orthorhombic GaAlAsSb (Pmm2), -3% (001) biaxial strain, out-of-plane dimension fixed
functional: PBE
min. optical phonon freq. at Γ (imag. as negative): 59.30 cm⁻¹

hexagonal BeSc2P2S (P-6m2), P = 3 GPa
functional: r2SCAN
harmonic mean of the directional hole effective masses: 0.403 m_0

WC-type NbN (P-6m2)
functional: PBE
V/N: 10.9 Å³/atom
experiment: volume 10.44 Å³/atom (diffraction)

trigonal La2YLuO6 (P3m1)
functional: WC
V/N: 14.5 Å³/atom

Ti2Nb4C3 (P-3m1)
functional: PW91
remark: doubtful
density of electronic states g(E) within roughly 0.2 eV on either side of the Fermi level: 0.727 states/eV per atom

monoclinic In3GaTeSe3 (Cm)
functional: LDA
calculated bandgap energy: 0.19 eV

L10 AuCu (P4/mmm)
functional: PBE+D3(BJ)
remark: doubtful: it includes the strain energy of another functional's geometry
structural energy difference relative to the P-6m2 form: -99.64 meV per atom

1T-HfS2
functional: PET-MAD-S 1.6+D3(BJ) (machine-learned potential)
V/N: 22.4 Å³/atom

orthorhombic Co2Ni2SnSi7 (Fmm2)
functional: LDA
density of electronic states g(E) within roughly 0.4 eV on either side of the Fermi level: 0.234 states/eV per atom

trigonal PdPtSbPb (P3m1)
functional: PBEsol
density of electronic states g(E) within roughly 0.2 eV on either side of the Fermi level: 0.446 states/eV per atom
mean magnitude of the group velocity on the Fermi surface: 7.634 10⁵ m/s

cubic YF3 (Pm-3m), initialized in Pm-3m symmetry
functional: PBEsol
calculated bandgap energy: 7.32 eV

CdZnTe2 (R-3m)
functional: PBE
density of electronic states g(E) within roughly 0.2 eV on either side of the Fermi level: 0.478 states/eV per atom
mean magnitude of the group velocity on the Fermi surface: 5.286 10⁵ m/s